DFT results

Measurements on LaLuO3 (perovskite, Pnma) find an optical gap of 5.6 eV. When LaLuO3 [R-3c] is calculated with GGA-PBEsol, the calculated band gap is 3.8 eV.
We ran r²SCAN+rVV10 on Ta2MoS4Se2 [P-6m2] and found that its calculated band gap is 0.0 eV.
In the lab, unstrained SnO2 (rutile, P42/mnm) shows a band gap of 3.62 eV (298 K). When rutile SnO2 [P42/mnm] (-3% biaxial strain in the (100) plane) is calculated with AM05, the calculated band gap is 1.4 eV.
We ran HSE06+D3(BJ) on C4H3BrN2 [P2_1/c] (at 6 gigapascals) and found that its calculated band gap is 4.1 eV.
We ran GGA-PBEsol on LaNi4Pb [Cmmm] and found that its calculated band gap is 0.0 eV.
We ran HSE on TlTaF6 [R-3m] and found that its calculated band gap is 7.2 eV.
When NbIr2Al5 [I4/mmm] is calculated with DFT-LDA, the calculated band gap is 0.0 eV.
Experimentally, unstrained ScSi (Cmcm) has a band gap of 0 eV (metallic, no gap). We ran mBEEF on CrB-type scandium monosilicide [Cmcm] ((100) biaxial strain, ε = +3%) and found that its calculated band gap is 0.0 eV.
We ran GGA-PBEsol on BaBiCuSe3 [Cmcm] and found that its calculated band gap is 1.2 eV.
Experiment gives unstrained NpSn3 (phase not stated) a band gap of 0 eV (metallic, no gap). We ran HISS on NpSn3 [P4/mmm] ((100) in-plane biaxial strain of +1.5%, no out-of-plane cell relaxation) and found that its calculated band gap is 0.0 eV.
When anti-K2NiF4-type Ca4Bi2O (strained +1.2% in shear between [001] and [100]) is calculated with DD-r²SCANH, the calculated band gap is 1.6 eV.
We ran DFT-LDA on BaZn2Si2O7 [Cmcm] and found that its calculated band gap is 3.3 eV.
When YLuSi2O7 [C2] is calculated with HSE, the calculated band gap is 6.6 eV.
We ran HSE on V4CrMn [P4/mmm] ((100) biaxial strain, ε = +1.2%) and found that its calculated band gap is 0.0 eV.
As measured, Sb2Te2Se (alloy, R-3m) has a band gap of 0.42 eV (98 K, FTIR). We ran HSE on Sb2Te2Se [Immm] and found that its calculated band gap is 0.0 eV.
We ran WC on CuZrP2 [P4/nmm] (at 1.5 gigapascals) and found that its calculated band gap is 0.0 eV.
When TiSiO4 [I41/a] (+4.5% uniaxial strain along [110], other dimensions held) is calculated with QSGW, the calculated band gap is 4.9 eV.
As measured, TiSe2 (P-3m1) has a band gap of 0.07 eV. When TiSe2 [P63/mmc] is calculated with r²SCAN+rVV10, the calculated band gap is 0.0 eV.
We ran rVV10 on PtNi3O6 [R3] (remark: not the ground state) and found that its calculated band gap is 0.0 eV.
We ran WC on Ti4AuHgC2 [P-6m2] and found that its calculated band gap is 0.0 eV.
When Hf3Co2Ga3 [P-62m] (in the Ti3Co2Ga3 lattice) is calculated with r²SCAN, the calculated band gap is 0.0 eV.
When HfGeN2O [Cc] (-1.5% biaxial strain in the (001) plane) is calculated with evGW0@PBEsol, the calculated band gap is 5.0 eV.
Experiment gives WSe2 (P63/mmc) at ambient pressure a band gap of 1.2 eV (indirect). We ran r²SCAN+rVV10 on tungsten(IV) selenide (WSe2) [Pa-3] (at 8 gigapascals) and found that its calculated band gap is 0.0 eV.
As measured, AgCNS (C2/c) has a band gap of 3.4 eV (powder, nanostructure, diffuse reflectance). When monoclinic AgCNS ([100] axis strained by +3%, remaining dimensions unchanged) is calculated with evGW0@r²SCAN, the calculated band gap is 4.0 eV.
In experiments on MoO3 (Pnma), the band gap is 2.8 eV (powder, diffuse reflectance). We ran B1WC on MoO3-II [P21/m] and found that its calculated band gap is 3.2 eV.
We ran DD-RSH-CAM on Ca6SO2Br6 [P-31m] and found that its calculated band gap is 6.1 eV.
When Zn4CoIr7 [C2] is calculated with PBEsol+DMFT, the calculated band gap is 0.0 eV.
In experiments on CdS (hexagonal), the band gap is 2.5 eV (direct, bulk). We ran GW (G0W0 from PBE) on rock salt cadmium monosulfide and found that its calculated band gap is 0.9 eV.
We ran GGA-PBEsol on In3Ga2SbAs4 [Cm] and found that its calculated band gap is 0.0 eV.
We ran HSE on carbon dioxide (CO2) [Cc] and found that its calculated band gap is 9.5 eV.
When Cd3Zn3S4Se2 [C2/m] (in the Cd3Sn3S4Se2 lattice) is calculated with HSE, the calculated band gap is 1.2 eV.
When Ta2MnIr2NiZn2 [P-4m2] is calculated with GGA-PBEsol, the calculated band gap is 0.0 eV.